{"compound": "chalcopyrite AGSe", "space_group": "#122", "system": "(110) surface plane, film 8.4 angstroms in thickness", "method": "DFT (PBE)", "remark": "doubtful: it includes the strain energy of another functional's geometry", "surface energy γ [J/m2]": 0.23}
{"compound": "AlIn2Ga3As6", "space_group": "#157", "method": "DFT (r2SCAN)", "highest Γ-point phonon frequency of the simulation cell [cm^-1]": 362.5, "energy of mixing ΔE_mix (reference states: InGaAs2 and AlGaAs2, both in space group P3m1) [meV/atom]": -5.254}
{"compound": "CdI2-type hafnium diselenide", "system": "atomically thin sheet, 3 layers thick", "method": "DFT (LDA)", "computed Eg [eV]": 0.24, "lab value": "bulk HfSe2 (CdI2 type, P-3m1): band gap 1.13 eV (indirect, optical absorption)"}
{"compound": "Co2PtNi2", "space_group": "#160", "system": "(11-20) surface plane, film 6.4 angstroms in thickness", "method": "MACE-MPA-0 (machine-learned potential)", "surface energy γ [J/m2]": 2.23}
{"compound": "ordered IrGe0.5Si0.5", "space_group": "#4", "method": "DFT (PBE)", "lowest ω_opt(Γ) (< 0 if imaginary) [cm^-1]": 91.36}
{"compound": "orthorhombic Ag3Sn", "system": "(100) surface plane, film 9.8 angstroms in thickness", "method": "DFT (PBE)", "work function φ [eV]": 4.37}
{"compound": "chromium tetraboride (CrB4)", "space_group": "#71", "system": "(110) surface plane, film 7.2 angstroms in thickness", "method": "BLYP", "remark": "doubtful", "density of states within about 0.2 eV of the Fermi energy [states/eV per atom]": 0.386}
{"compound": "zirconium carbosulfide MAX phase", "system": "neutral zirconium antisite on the carbon site, 32-atom supercell, elemental reference states", "method": "PET-OMAD-S (machine-learned potential)", "formation energy E_f [eV]": 9.03}
{"compound": "TaSi2", "system": "(0001) film, about 9 Å thick, with Nb for the outermost Ta", "method": "DFT (PBEsol)", "work function φ [eV]": 4.09}
{"compound": "ZrTiN", "space_group": "#31", "method": "DFT (PBE)", "density of states within about 0.2 eV of the Fermi energy [states/eV per atom]": 0.511, "G_VRH [GPa]": 95.98, "E_VRH [GPa]": 245.1}
{"compound": "FeCo2Si6", "space_group": "#164", "method": "DFT (PBEsol)", "lowest ω_opt(Γ) (< 0 if imaginary) [cm^-1]": 94.85}
{"compound": "Ir2PtNiSi4", "space_group": "#6", "method": "DFT (LDA)", "density of states within about 0.4 eV of the Fermi energy [states/eV per atom]": 0.250}
{"compound": "zinc telluride (ZnTe)", "system": "(110) surface plane, film 8.6 angstroms in thickness", "method": "hybrid DFT (HSE06)", "computed Eg [eV]": 2.78, "lab value": "bulk ZnTe (cubic, F-43m): band gap 2.2 eV (298 K)"}
{"compound": "ordered Hf0.5Zr0.5O2", "space_group": "#115", "system": "neutral hafnium monovacancy, 24 atoms/cell", "method": "DFT (PBE)", "average outward displacement of the defect's nearest neighbors [Å]": 0.112, "largest displacement of a host atom [Å]": 0.205}
{"compound": "RuCu2", "space_group": "#139", "method": "DFT (PBE)", "lattice constant a [Å]": 2.563, "c lattice constant [Å]": 11.62, "crystal density [g cm⁻³]": 9.931, "nearest-neighbor distance averaged over all atoms [Å]": 2.563, "shortest interatomic contact [Å]": 2.563}
{"compound": "tetragonal CsPb2Br5", "system": "barium at the cesium position, site fraction 1/4", "method": "hybrid DFT (HSE06)", "computed largest spacing between adjacent energy levels near the Fermi level [eV]": 3.474, "computed HOMO-LUMO gap [eV]": 0.000, "net μ_spin per cell [μ_B]": 1, "largest single-site spin moment (m_max) [μ_B]": 0.314, "lab value": "undoped CsPb2Br5 (tetragonal layered, I4/mcm): optical gap 3.4 eV (single crystal, UV-vis absorption)"}
{"compound": "Mg4SSeTe2", "space_group": "#6", "system": "bismuth at the selenium position, site fraction 1/4", "method": "MS2", "remark": "doubtful: it includes the strain energy of another functional's geometry", "ΔE_sub [eV]": 3.56}
{"compound": "FeCoPt2", "space_group": "Pmmm", "system": "(110) surface, 8.7 Å film", "method": "DFT (PBEsol)", "magnetization M [μ_B/atom]": 1.39}
{"compound": "RhAuPb4", "space_group": "#97", "system": "(100) surface plane, film 13.9 angstroms in thickness", "method": "DFT (LDA)", "work function φ [eV]": 3.87}
{"compound": "In2Ga3PAs4", "space_group": "#8", "system": "neutral arsenic antisite on the indium site (next to 1 As and 3 P), 30 atoms/cell", "method": "DFT (PBEsol)", "remark": "doubtful", "net μ_spin per cell [μ_B]": 0.222, "largest single-site spin moment (m_max) [μ_B]": 0.032}
{"compound": "gallium phosphide (GaP)", "space_group": "#166", "system": "indium at the gallium position, site fraction 1/26", "method": "WC", "computed largest spacing between adjacent energy levels near the Fermi level [eV]": 0.675, "computed HOMO-LUMO gap [eV]": 0.675, "lab value": "undoped GaP (F-43m): band gap 2.26 eV (300 K)"}
{"compound": "ordered W0.5Mo0.5Se2", "space_group": "#187", "system": "chromium at the tungsten position, doped at 1 in 4, biaxially strained by +2.4% in the (0001) plane", "method": "DFT (PBE)", "remark": "doubtful: it includes the strain energy of another functional's geometry", "ΔE_sub [eV]": 0.47}
{"compound": "VTi3Si4", "space_group": "#47", "system": "tantalum at the titanium position (site 3 of 3), site fraction 1/12", "method": "DFT (PBEsol)", "ΔE_sub [eV]": 0.66}
{"compound": "Al2NP", "space_group": "#156", "system": "(11-20) surface plane, film 3.5 angstroms in thickness", "method": "LAK", "computed minimum vertical band gap [eV]": 3.174}
{"compound": "NaLiNb2O6", "space_group": "R3", "method": "LAK", "computed largest spacing between adjacent energy levels near the Fermi level [eV]": 3.769, "computed HOMO-LUMO gap [eV]": 3.769}
{"compound": "diamond (carbon)", "system": "neutral fluorine interstitial, 54 atoms/cell", "method": "DFT (PBEsol)", "largest displacement of a host atom [Å]": 0.513}
{"compound": "Cs2MgZnF6", "space_group": "Fm-3m", "system": "Cu substituting for Zn, 1 in 4", "method": "DFT (r2SCAN)", "net μ_spin per cell [μ_B]": 1, "largest single-site spin moment (m_max) [μ_B]": 0.781}
{"compound": "MgCdSn2Si4O12", "space_group": "#5", "method": "MACE-MPA-0 (machine-learned potential)", "bulk modulus [GPa]": 95}
{"compound": "CoNi2Al3", "space_group": "#11", "method": "DFT (LDA)", "density of states within about 0.4 eV of the Fermi energy [states/eV per atom]": 0.540}
{"compound": "VSe2", "space_group": "P-3m1", "system": "As substituting for Se, under +1.5% of biaxial strain in the (0001) plane, 1 in 16", "method": "DFT (r2SCAN)", "density of states within about 0.4 eV of the Fermi energy [states/eV per atom]": 0.507, "electron spin polarization in an energy window around EF [%]": 9.37, "largest single-site spin moment (m_max) [μ_B]": 1.243}
{"compound": "chalcopyrite CuGaSe2", "space_group": "I-42d", "system": "(110) surface, 10.0 Å film", "method": "HSEsol", "computed minimum vertical band gap [eV]": 1.875, "lab value": "bulk CuGaSe2 (chalcopyrite, I-42d): band gap 1.7 eV"}
{"compound": "antimony triselenide (Sb2Se3)", "space_group": "#62", "system": "atomically thin sheet, 1 ML", "method": "PBE0@PBE", "EA [eV]": 3.84, "lab value": "Sb2Se3 (Pnma): electron affinity 4.15 eV"}